First-principles data

PBE predicts that K2NbSbO6 (space group Fm-3m) has a density of 4.971 g/cm³, a mean distance to the nearest neighbour of 2.172 Å, a lattice constant a of 8.039 Å and a mean distance from the K site to its first shell of neighbours of 2.842 Å.
PBEsol predicts that ordered Na0.5Li0.5BiO3 (space group Cmmm) (in the NaLiNb2O6 lattice) (remark: doubtful: the gap is so narrow that the bands may be crossed or inverted) has a calculated band gap of 0.08 eV.
PBEsol gives Sc2GaN3 (space group I4/mmm) (on the lattice of Sc2InN3) a bulk modulus of 138 GPa.
HSE06@PBE gives LiI (space group P63mc) a calculated band gap of 5.25 eV. When LiI (P63mc) is measured, the optical gap is 6.12 eV (film, exciton spectrum).
MACE-MPA-0 (machine-learned potential) predicts that L12 Pd3Mn (space group Pm-3m) has a longitudinal speed of sound in a polycrystal of 4.628 km/s, a transverse speed of sound in a polycrystal of 2.361 km/s and an elastic Debye temperature of 316.6 K.
SCAN predicts that Cs2YAsSe (space group P-6m2) (+0.8% uniaxial deformation along [11-20]) (remark: doubtful: so small a gap may close between the k-points) has a calculated band gap of 0.08 eV.
r²SCAN gives NaBiTe2 (space group R-3m) an energy of formation of -0.65 eV per atom.
LDA predicts that SnZnSeTe (space group Pm) has a volume of 27.5 Å³ per atom.
PBEsol predicts that ordered Sc0.4In0.2Al0.4N (space group R-3m) (R-3m chemical order, 0% hetero-pairs) has a volume of 10.3 Å³ per atom.
PBEsol predicts that Ba2SrSn3O9 (space group P4/mmm) (biaxially strained by +1.5% in the (001) plane) has a volume of 14.1 Å³ per atom.
PBE gives hafnium diselenide (space group P21/c) (biaxially strained by +2% in the (100) plane) an energy relative to the unstrained cell of 8.392 meV/atom and a mean in-plane stress, positive in tension of 2.787 GPa.
WC gives La2Ni2GaAs (space group Imm2) (biaxially strained by +1.5% in the (001) plane) a density of states within about 0.2 eV of the Fermi level of 0.648 states/eV per atom.
SevenNet-l3i5+D3(BJ) (machine-learned potential) predicts that In2NP (space group Pmc21) (-1% uniaxial deformation along [100]) has an energy relative to the unstrained cell of 0.420 meV/atom and a uniaxial stress, positive in tension of -0.679 GPa.
LAK predicts that AlBNP (space group P-6m2) (biaxially strained by +1% in the (0001) plane) has a calculated smallest direct gap of 0.731 eV.
PBEsol gives PtHgO2 (space group P21/c) an energy of formation of -0.42 eV per atom.
LDA predicts that corundum-type In2O3 (space group R-3c) has a volume of 12.6 Å³ per atom. Measurements on In2O3 (R-3c) find a volume of 12.61 Å³/atom (diffraction).
r²SCAN gives PTO (space group R3m) an energy relative to the Pm-3m structure of -13.16 meV/atom.
HSE06@PBE predicts that KAg2PS4 (space group I-42m) has a calculated band gap of 2.37 eV. When it is measured, the optical gap is 2.92 eV (at an unstated temperature, from a Tauc plot).
PBE predicts that ordered Sc0.25Ga0.5Al0.25N (space group P-42m) (biaxially strained by +0.5% in the (001) plane) has a mean electron mass of 0.28 electron masses.
r²SCAN gives SrCu2O3 (space group Cmmm) a lattice constant a of 3.927 Å, a lattice constant b of 11.48 Å, a lattice constant c of 3.512 Å, a density of 5.512 g/cm³, a mean distance to the nearest neighbour of 2.013 Å and a shortest distance from Sr to its first shell of neighbours of 2.629 Å. As measured, it has a = 3.931, b = 11.563, c = 3.493 Å (powder, diffraction, on the paper's own axes).
MACE-MPA-0 (machine-learned potential) predicts that manganese distannide (space group Fddd) (remark: not the ground state) has an energy of formation of -0.01 eV per atom. In the lab, MnSn2 (tetragonal, I4/mcm) shows a formation enthalpy of -27.4 kJ/mol, or -0.0947 eV/atom (298 K).
PBE+U predicts that orthorhombic terbium cobaltite has a volume of 10.6 Å³ per atom. Experiment gives TbCoO3 (Pnma) a volume of 10.42 Å³/atom (diffraction).
PET-OMat-S (machine-learned potential) gives AgCu5AlSn (space group R3m) an elastic constant C11 of 182.2 GPa, an elastic constant C12 of 82.51 GPa, an elastic constant C13 of 79.24 GPa, an elastic constant C33 of 104.1 GPa and an elastic constant C44 of 22.96 GPa.
PBE gives ordered AlSb0.25As0.75 (space group P-43m) (+1.5% uniaxial deformation along [001]) a calculated band gap of 0.71 eV.